Computed values

According to Boltzmann equation in PET-MAD, on a structure that the potential relaxed and DFT didn't, Li$_{2}$Be$_{2}$AsP (#129) (temperature: 300) has an average phonon thermal conductivity at 300 K from Boltzmann transport with an ML potential of 6.24 W m⁻¹ K⁻¹, a κ$_{L}$ along the highest-κ$_{L}$ direction (BTE, MLIP, 300 K) of 8.14 W m⁻¹ K⁻¹, a lowest directional lattice thermal conductivity at 300 K from the Boltzmann transport equation with a machine-learning interatomic potential of 2.45 W m⁻¹ K⁻¹, a κ$_{L}$,max/κ$_{L}$,min at 300 K (MLIP, BTE) of 3.32, a MLIP-BTE average κ$_{lat}$ at 300 K with no isotope scattering of 6.30 W m⁻¹ K⁻¹ and an avg. phonon linewidth/frequency (300 K, BTE, ML potential) of 2.6 %.
At the r2SCAN+rVV10 level, copper monoselenide (CuSe) (#216) shows a volume per atom of 20 A^3/atom. Measurements on CuSe (P63/mmc) find a volume of 19.31 Å³/atom (diffraction).
According to r²SCAN, TmScO3 (Pnma) (remark: 4f moments left out) has a magnetic moment of 0.0 μ_B/atom.
According to HSE, LiSrP (#62) has a calculated minimum vertical gap between the valence and conduction bands of 1.88 eV.